Simulation summary

InMn4NiSe8 (F-43m, no. 216) by r²SCAN (remark: doubtful) -> average volume per atom 22 Å^3/atom
CrNi3 (Pmmm, no. 47) by PBEsol -> average volume per atom 10 Å^3/atom
C12H6N2O2S (P21/c), at 2 GPa by r2SCAN+D3(BJ) -> average volume per atom 10 Å^3/atom [measured: C12H6N2O2S (P21/c) at ambient pressure: volume 10.99 Å³/atom (120 K, diffraction)]
AuPd2CuSn2 (P3m1, no. 156) by GAM -> average volume per atom 18 Å^3/atom
MgSn5O6 (P4mm, no. 99), ε_biax = -1% in the (001) plane by r2SCAN+D3(BJ) -> average volume per atom 17 Å^3/atom
Ga2Au2Sn (P3m1, no. 156) by r²SCAN -> average volume per atom 21 Å^3/atom
La4Y4SnGe3C2 (Amm2, no. 38) by r²SCAN -> average volume per atom 27 Å^3/atom
Sr2CuF8 (C2/m, no. 12) by SevenNet-0 (machine-learned potential) -> average volume per atom 15 Å^3/atom